{"compound": "NiClI", "space_group": "R3m", "system": "2D slab, 1L", "method": "LDA", "formation energy per atom [eV/atom]": -0.50}
{"compound": "Ge3N4", "space_group": "P31c", "system": "S substituting for N (site 3 of 4), 1 in 16", "method": "PBE+D3", "remark": "doubtful: it includes the strain energy of another functional's geometry", "energy of substitution [eV]": 2.00}
{"compound": "CuCrS2", "space_group": "R3m", "system": "point defect Cr_Cu^{0}, relative to the pure elements, supercell of 28 atoms", "method": "PBEsol", "energy of formation [eV]": 0.74}
{"compound": "Ge4S3Se5", "space_group": "C2", "method": "LDA", "theoretical min. direct gap [eV]": 1.754}
{"compound": "Ge7C", "space_group": "Cm", "system": "point defect Al_Ge (site 6 of 7), Al doping level: 14.3%", "method": "GFN1-xTB (tight binding)", "D(E) averaged from about 0.4 eV below to about 0.4 eV above E_F [states/eV per atom]": 0.245}
{"compound": "(111) L12 TiPt3 surface", "space_group": "Pm-3m", "system": "thickness t = 6.8 Å", "expt.": "work function = 5.02 eV (single crystal, (111) face, ultraviolet photoelectron spectroscopy)", "method": "r2SCAN", "WF [eV]": 5.23}
{"compound": "(101) ThCr2Si2-type BaRh2As2 surface", "space_group": "I4/mmm", "system": "thickness t = 7.7 Å", "method": "LDA", "surface energy σ [J/m^2]": 1.09}
{"compound": "(100) tetragonal SrTiO3 surface", "system": "thickness t = 11.0 Å", "expt.": "SrTiO3 (Pm-3m): electron affinity = 3.9 eV", "method": "PBEsol", "electron affinity [eV]": 3.80}
{"compound": "LiTi2O4", "space_group": "Imm2", "expt.": "LiTi2O4 (Fd-3m): volume = 10.55 Å³/atom (diffraction)", "method": "MACE-MPA-0 (machine-learned potential)", "average volume per atom [Å3/atom]": 10.3}
{"compound": "WMoSi4", "space_group": "Cmme", "system": "(110) surface, 7.8 Å film", "method": "PBEsol", "D(E) averaged from about 0.2 eV below to about 0.2 eV above E_F [states/eV per atom]": 0.419}
{"compound": "IrCo", "space_group": "R-3m", "method": "PBE", "remark": "not the ground state", "average volume per atom [Å3/atom]": 12.9}
{"compound": "SnBiSbTe4", "space_group": "C2/m", "method": "PBE", "theoretical VBM–CBM gap [eV]": 0.38}
{"compound": "HfMoN2", "space_group": "P3", "system": "point defect Mo_Hf^{0} (6-fold site), 36-atom host supercell", "method": "r2SCAN", "average outward relaxation of the first-neighbor shell around the defect [Å]": -0.045, "greatest distance moved by any host atom [Å]": 0.058}
{"compound": "orthorhombic AgF2", "system": "2D slab, 1L", "method": "vdW-DF", "energy of cleavage [J/m^2]": 0.58}
{"compound": "Nb3Te4", "space_group": "P6_3/m", "system": "point defect Va_Te^{0} (6-fold site), 28-atom host supercell", "method": "PW91", "D(E) averaged from about 0.4 eV below to about 0.4 eV above E_F [states/eV per atom]": 0.454}
{"compound": "HgZnSeTe", "space_group": "R3m", "system": "point defect Au_Hg, Au doping level: 25%", "method": "LDA", "a-axis length [Å]": 4.177, "c lattice constant [Å]": 21.27, "mean dopant-site bond length (CN = 4) [Å]": 2.617, "change in cell volume per atom [%]": -2.642}
{"compound": "(11-20) MoSiC2 surface", "space_group": "P3m1", "system": "thickness t = 4.7 Å", "method": "r2SCAN", "theoretical VBM–CBM gap [eV]": 0.00}
{"compound": "alpha-TiNBr", "space_group": "Pmmn", "system": "sheet, 1 layer", "method": "WC", "theoretical VBM–CBM gap [eV]": 0.57}
{"compound": "LaAu", "space_group": "Cmcm", "system": "(010) surface, 11.4 Å film", "method": "PBE", "WF [eV]": 1.92}
{"compound": "InAlO3", "space_group": "P63/mmc", "system": "(10-10) surface, 11.3 Å film", "method": "LDA", "E_vac − E_VBM [eV]": 5.92}
{"compound": "Pt3Cd", "space_group": "Pm-3m", "method": "vdW-DF-C09", "D(E) averaged from about 0.2 eV below to about 0.2 eV above E_F [states/eV per atom]": 0.990}
{"compound": "(0001) hexagonal GeO2 surface", "system": "thickness t = 5.7 Å", "method": "r2SCAN", "E_vac − E_VBM [eV]": 8.45}
{"compound": "(110) CsCl-type RuSi surface", "space_group": "Pm-3m", "system": "thickness t = 10.4 Å", "method": "PBE", "D(E) averaged from about 0.2 eV below to about 0.2 eV above E_F [states/eV per atom]": 0.358}
{"compound": "(110) PtPdZn2 surface", "space_group": "Cmcm", "system": "thickness t = 10.4 Å", "method": "PET-OMAD-S (machine-learned potential)", "surface energy σ [J/m^2]": 1.71}
{"compound": "GaP", "space_group": "R-3m", "expt.": "GaP (phase not stated): band gap = 2.26 eV (near room temperature)", "method": "HSE06", "theoretical maximum bandgap in the neighbourhood of the Fermi energy [eV]": 1.464, "theoretical E_gap (HOMO-LUMO) [eV]": 1.464}
{"compound": "(110) half-Heusler MgCuBi surface", "system": "thickness t = 11.2 Å", "method": "optB88-vdW", "theoretical VBM–CBM gap [eV]": 0.00}
{"compound": "Mo2Se3Te", "space_group": "Cm", "method": "PBE+D3(BJ)", "remark": "doubtful", "conduction-band effective mass [m0]": 0.52}
{"compound": "Sb2Se3", "system": "2D slab", "method": "HSE06", "electron affinity [eV]": 4.69}
{"compound": "HfMoFe2Sb2", "space_group": "R3m", "method": "PBEsol", "harmonic mean of the directional hole effective masses [m0]": 1.648, "G_Hill [GPa]": 83.74, "isotropic Young's modulus in the Voigt–Reuss–Hill (VRH) scheme [GPa]": 216.4, "C11 [GPa]": 282.8, "C12 [GPa]": 111.2}
{"compound": "CoFe", "system": "(110)-cut slab, ≈10 Å thick, Fe → Ga substitution at the outermost Fe sites", "method": "PBE", "magnetic moment [μB/atom]": 1.51}
{"compound": "TiMoS3Se", "space_group": "P3m1", "method": "r2SCAN+rVV10", "remark": "doubtful", "D(E) averaged from about 0.4 eV below to about 0.4 eV above E_F [states/eV per atom]": 0.165}
{"compound": "(100) α-PbO2-type SnO2 surface", "system": "thickness t = 4.8 Å", "method": "PBE", "nearest-neighbor distance averaged over all atoms [Å]": 2.002, "film thickness measured between the outermost atomic centers [Å]": 4.618, "shortest nearest-neighbor distance [Å]": 1.981}